Computed values

Q: What does DFT-PBEsol give for C substituting for N (next to 5 Ta) in Ta5MoN6 in P31m (1 in 18)?
A: The DOS within ~0.4 eV of EF is 0.231 states/eV per atom.

Task: estimate the TASK result for ordered Mg0.5Cd0.5Te (110) in Pmc21 (15.8 Å slab).
Answer: electron affinity (EA) 2.78 eV

Q: What does DFT-PBEsol give for a neutral Te-on-Sb antisite (site 3 of 3) in a sheet of ScSbSe2Te (30-atom cell)?
A: The calculated largest energy gap near the Fermi level is 0.304 eV and the calculated electronic gap between occupied and empty levels is 0.000 eV.

Q: What does PBEsol+DMFT give for Be substituting for Co in Co in Fm-3m (1 in 27)?
A: The long-time d-shell moment in the paramagnet (maximum over sites) is 0.644 μB and the largest instantaneous d-shell magnetic moment is 1.576 μB.

Q: What does DFT-PBEsol give for Al8Ni4CoMn3 in I4/mmm?
A: The alloy formation enthalpy from the P4/mmm parent compounds MnNiAl2 and CoNiAl2 is 14.94 meV per atom, the G_VRH is 74.28 GPa, the modulus of elasticity (Hill average) is 193.1 GPa, the maximum zone-centre vibrational frequency of the computational cell is 399.4 cm⁻¹, the isotropic Poisson ratio (VRH) is 0.300 and the longitudinal acoustic velocity (polycrystalline average) is 6.644 km/s.

Q: What does optB88-vdW give for a neutral F interstitial in Li2HfBr6 in P-31m (27-atom cell, from the pure elements) (remark: doubtful: it includes the strain energy of another functional's geometry)?
A: The defect formation enthalpy ΔHf is -1.49 eV.

Task: estimate the DFT (r2SCAN) result for SnCuCa (100) in P4/nmm (8.9 Å slab).
Answer: surface energy per unit area 0.88 J/m²

Task: estimate the PET-OMat-S (machine-learned potential) result for the (010) surface of Cs5H4Br in C2/m (9.1 Å film).
Answer: surface energy per unit area 0.15 J/m²

Task: estimate the DFT (r2SCAN) result for BiBaBS4 in P-1.
Answer: calculated largest energy gap near the Fermi level 2.345 eV and calculated electronic gap between occupied and empty levels 2.345 eV
Experiment gives BiBaBS4 (C2/m) a band gap of 2.34 eV (experimental value quoted from Geng et al.).

Q: What does rev-vdW-DF2 give for SnZnSe2 in Pmn21?
A: The refractive index at 193 nm is 1.496 and the k (193 nm) is 1.913.

Q: What does DFT (r2SCAN) give for AuV8 (110) in I4/mmm (6.3 Å slab)?
A: The surface energy per unit area is 3.26 J/m².

Task: estimate the HSEsol result for a nanosheet of ordered HfS1.5Se0.5 in P-3m1 (2-layer).
Answer: electron affinity (EA) 5.16 eV

Task: estimate the hybrid DFT (HSE06) result for manganese(II) tungstate (MnWO4) in Cmcm (remark: not the ground state).
Answer: lattice parameter a 5.867 Å, cell parameter along the b axis 8.863 Å and c 6.739 Å

Q: What does hybrid DFT (HSE06) give for In2Y6N (111) in Fm-3m (22.1 Å slab)?
A: The calculated band gap Eg is 0.00 eV.

Q: What does hybrid DFT (HSE06) give for Pb2Pt (100) in I4/mcm (13.9 Å slab)?
A: The DOS within ~0.2 eV of EF is 0.386 states/eV per atom.

Q: What does hybrid DFT (HSE06) give for a neutral S vacancy (site 3 of 3) in Zn7S5Se2 in Imm2 (28-atom cell)?
A: The average outward displacement of the defect's nearest neighbors is -0.181 Å and the maximum host-atom displacement is 0.582 Å.

Task: estimate the DFT-PBEsol result for potassium niobium oxide (KNbO3) in R-3.
Answer: G_VRH 34.23 GPa, modulus of elasticity (Hill average) 89.54 GPa, elastic stiffness c11 184.7 GPa, elastic stiffness c12 95.13 GPa, elastic stiffness c13 33.69 GPa and elastic stiffness c33 85.58 GPa

Task: estimate the hybrid DFT (HSE06) result for Al4Ga2InP7 in Imm2.
Answer: calculated largest energy gap near the Fermi level 2.160 eV and calculated electronic gap between occupied and empty levels 2.160 eV

Q: What does r2SCAN+rVV10 give for CoSeBr in Pmmn?
A: The lattice parameter a is 3.470 Å, the cell parameter along the b axis is 4.707 Å and the c is 7.690 Å.

Q: What does HSE12s give for Mo2PtC in P-3m1?
A: The calculated band gap Eg is 0.00 eV.

Task: estimate the rVV10 result for V3NbS8 in Imm2.
Answer: DOS within ~0.4 eV of EF 0.489 states/eV per atom, spin polarisation near the Fermi level -31.77 %, highest spin moment of any atom 0.923 μB and alloy formation enthalpy from the P63/mmc parent compounds NbS2 and VS2 10.60 meV per atom

Task: estimate the DFT-PBEsol result for PdRh4Ta5 (110) in P4/mmm (8.0 Å slab).
Answer: DOS within ~0.2 eV of EF 1.011 states/eV per atom

Task: estimate the hybrid DFT (HSE06) result for a neutral palladium vacancy (V_Pd) in AuPd in C2/m (36-atom simulation cell, Pd-rich chemical potentials) (remark: doubtful: it includes the strain energy of another functional's geometry).
Answer: defect formation enthalpy ΔHf 1.14 eV

Q: What does hybrid DFT (HSE06) give for a film, in (100) orientation, of Ga2AuPdCa (≈8-Å-thick layer, indices in the ordered crystal's lattice basis)?
A: The work function φ is 3.83 eV.

Task: estimate the DFT (r2SCAN) result for the (001) facet of chromium monosilicide (CrSi) in P4/nmm (10.3 Å slab).
Answer: average nearest-neighbor distance 2.431 Å, film thickness (nucleus to nucleus) 8.929 Å and minimum distance between any two atoms 2.416 Å

Task: estimate the hybrid DFT (HSE06) result for Sn4Rh3 (10-11) in R-3m (7.0 Å slab) (remark: doubtful: it includes the strain energy of another functional's geometry).
Answer: surface energy per unit area 0.90 J/m²

Q: What does DFT (r2SCAN) give for GaRhRuZr (110) in F-43m (11.0 Å slab)?
A: The work function φ is 4.15 eV.

Task: estimate the SevenNet-0 (machine-learned potential) result for Sn substituting for In (site 4 of 4) in In6NP5 in Pmm2 (1 in 12).
Answer: substitution energy 0.32 eV

Task: estimate the DFT (LDA) result for a sulfur substitutional on chlorine (S_Cl) (site 3 of 6) in iron(III) chloride (FeCl3) in P1 (substitution level 1/24).
Answer: net μ_spin per cell 1 μB and highest spin moment of any atom 3.737 μB

Q: What does r2SCAN+SOC give for a neutral hafnium vacancy (V_Hf) in Zr2Hf2C3O in R-3m (32 atoms/cell)?
A: The DOS within ~0.4 eV of EF is 0.165 states/eV per atom.

Q: What does N12 give for Mn3B4 in Immm (remark: doubtful: it includes the strain energy of another functional's geometry)?
A: The formation enthalpy is -0.61 eV atom⁻¹.
When it is measured, the formation enthalpy is -236.4 kJ/mol (orthorhombic, 298 K).

Task: estimate the DFT (r2SCAN) result for PbGe2Br6 in C2/m.
Answer: me* 0.42 m0